compound & symmetry & system & lab value & method & remark & result \\
\hline
Y$_4$N$_3$ & R$\bar{3}$m, No. 166 & - & - & r2SCAN, from the optical spectrum & - & plasma frequency of the Drude term 2.85 eV \\
Ac$_4$P$_3$S & Cmmm, No. 65 & - & - & r2SCAN+rVV10 & - & a-axis plasma energy ħω_p 3.37 eV; plasma frequency for light polarized along b 3.33 eV; ω$_p$ (E ∥ c) 3.38 eV; intraband plasma frequency maximised over crystal directions 3.38 eV \\
hafnium phosphide (HfP) & Fm$\bar{3}$m, No. 225 & - & - & r2SCAN with the coupling to phonons & - & linear specific heat coefficient at the r2SCAN level 3.47 mJ/(mol K²) \\
BaRh2Zn3 & P6/mmm & spin-orbit: if heavy & - & DFT (r2SCAN) & - & logarithmically averaged phonon energy ħω_log 8.1 meV; electron–phonon coupling constant times mean square phonon energy (r2SCAN, including any spin–orbit correction) 27 meV² \\
YBi$_3$S$_6$ & R$\bar{3}$, No. 148 & - & - & hybrid DFT (HSE06) & - & channel electron mobility in the transport direction 7.2 cm2/V·s; POP scattering rate for electrons in the channel 159.9 per ps \\
(211) V$_6$RhCu surface & Pm$\bar{3}$, No. 200 & - & - & DFT (r2SCAN) & - & E$_{vac}$ − E$_F$ 4.19 eV \\
Ba3BiO & Pm-3m & - & - & r2SCAN+rVV10 & - & E$_f$ -1.75 eV atom⁻¹ \\
Ag$_2$ZnSiTeS$_3$ & Cm, No. 8 & temperature: 300 & - & hybrid DFT (HSE06) & - & κ$_L$ along c at room temperature (HSE06, phonon BTE) 0.85 W/(m·K) \\
boron carbide (B$_4$C) & Cm, No. 8 & - & B4C (rhombohedral, R-3m): thermal conductivity = 27.2 W/(m K) & Boltzmann equation in the hybrid HSE06 & - & κ$_C$/(κ$_P$ + κ$_C$) at room temperature (phonon BTE, HSE06) 0.19 %; max-to-min anisotropy ratio of the phonon thermal conductivity at room temperature from HSE06 BTE calculations 1.17; HSE06 Boltzmann-transport lattice thermal conductivity κ$_l$ along the poorest-conducting direction at room temperature 162.89 W/(m·K); average phonon linewidth-to-frequency ratio at room temperature from the Boltzmann transport equation with HSE06 0.17 %; average lattice thermal conductivity at room temperature (HSE06) 175.52 W/(m·K) \\
O3-LCO & - & - & highest zone-centre phonon = 595 cm⁻¹ (rhombohedral layered, Raman spectroscopy) & hybrid DFT (HSE06) & - & HSE06 maximum zone-center phonon frequency without the non-analytical term correction 632 1/cm; maximum IR mode intensity calculated with HSE06 1400 km/mol per formula unit; volume-normalized sum of all IR mode intensities calculated with HSE06 75.93 km/mol per Å³; fraction of the total IR intensity in the strongest line (HSE06) 58 %; strongest IR-active phonon frequency from the HSE06 hybrid functional 566 1/cm \\
Zr$_2$InN MAX phase & - & - & - & DFT (r2SCAN) & - & ρ(300 K) for 8 nm × 8 nm wire (r2SCAN, SOC-corrected where applicable) 48.5 μΩ·cm; r2SCAN Drude scattering time τ of electrons at room temperature, including any SOC correction 11.1 fs; phonon contribution to the resistivity at 77 K from Ziman's formula with the r2SCAN functional and any spin-orbit coupling (SOC) correction 4.00 μΩ·cm; Drude plasma frequency from r2SCAN, SOC-corrected where applicable 3.74 eV; (1/ρ)(dρ/dT) of the phonon-limited resistivity at room temperature in r2SCAN with any SOC correction 0.395 % per K; ρ$_{max}$/ρ$_{min}$ over crystal directions 1.10 \\
Sc$_5$Pt$_2$ & Ibam, No. 72 & - & - & DFT (r2SCAN) & - & E$_f$ -0.87 eV atom⁻¹ \\
Cd$_3$CoFe$_8$O$_{16}$ & P$\bar{4}$m2, No. 115 & - & - & r2SCAN+U & - & magnetic moment per atom 0.00 μB/atom \\
Nb$_3$Mo$_3$AlSn & R3, No. 146 & - & - & r2SCAN, from the Fermi surface & - & mean plasma energy ħω_p 1.84 eV \\
ordered CaGe$_{0.5}$Si$_{0.5}$N$_2$ & Pc, No. 7 & - & - & DFT (r2SCAN) & - & mass per unit volume 3.83 g/cm³; formation energy ΔE$_{cp}$ relative to the most competing phases 0 meV per atom; cohesion energy 5.11 eV atom⁻¹ \\
CuPtO$_2$ & Pmmm, No. 47 & double counting: following, bands: r2scan, kelvin: 600 & - & r2SCAN+DMFT at 600 K, paramagnetic, with an assumed rate for phonons & with mostly assumed scattering & electrical resistivity at 600 K from dynamical mean-field theory 35 μΩ·cm; DMFT Seebeck coefficient at 600 K -10.7 μV K⁻¹ \\